Simulation summary

We ran r2SCAN on a (001) slab of KAgSn3 (I4mm, no. 107) and found that its surface energy γ is 0.45 J/m2.
We ran r2SCAN on half-Heusler ZrIrSb (temperature: 300) and found that its c-axis κ_lat at 300 K from first-principles Boltzmann transport (r²SCAN) is 19.48 W/m-K. Experimentally, it has a thermal conductivity of 9.3 W/(m K) (polycrystal, 97% dense, 300 K, laser flash).
When Ba2YFe3O8 (P4/mmm, no. 123) is calculated with r2SCAN+U, the maximum on-site magnetic moment is 3.85 Bohr magnetons, the magnetization is 0.00 T and the energy of the lowest non-ferromagnetic order relative to the ferromagnetic state is -252 meV per magnetic atom. Experiment gives Ba2YFe3O8 (P4/mmm) an ordered moment of 3.49 μB (for Fe, 295 K, neutron powder diffraction).
We ran PBEsol on Zr6Sn2O (P4/mnc, no. 128) (wavelength: 555, thickness: 200) and found that its b* is 2, its chroma is 2, its α_sol (flat surface) is 42 %, its visible light transmittance of a film 200 nm thick is 0.00 %, its energy width of the hyperbolic regime is 0.00 eV and its polarization-dependent reflectance difference (555 nm) is 3 points.